LaLuO3 in P2_1/m, monoclinic (biaxially strained by +2.4% in the (100) plane) was studied in PBE+D3, where its theoretical smallest direct gap equals 3.942 eV. In the lab, LaLuO3 (Pnma) shows an optical gap of 5.6 eV (at an unstated temperature, on a single crystal).
Within PBE0, W2S3Se in Cm, monoclinic (biaxially strained by -2% in the (100) plane) is found to have a theoretical smallest direct gap of 2.590 eV.
Within DFT-r2SCAN, zinc-blende InAs (+3.6% shear deformation between [001] and [110]) is found to have a theoretical smallest direct gap of 0.181 eV. In the lab, unstrained InAs (F-43m) shows a band gap of 0.41 eV (12 K, photoluminescence).
Within SCAN, GeSi3O8 in C2/m, monoclinic (biaxially strained by -0.5% in the (100) plane) is found to have a theoretical smallest direct gap of 4.702 eV.
Within DFT-PBEsol, Ag3SBr in Fmm2 is found to have a theoretical smallest direct gap of 1.011 eV.
Within DFT (LDA), HgMgSeTe in Pmm2, orthorhombic is found to have a theoretical smallest direct gap of 0.205 eV.
Cd2Zn3S5 in R3m, rhombohedral (biaxially strained by -2% in the (11-20) plane) was studied in WC, where its theoretical smallest direct gap equals 1.538 eV.
Within DFT (LDA), InYAl2N4 in Pmm2, orthorhombic is found to have a theoretical smallest direct gap of 0.458 eV.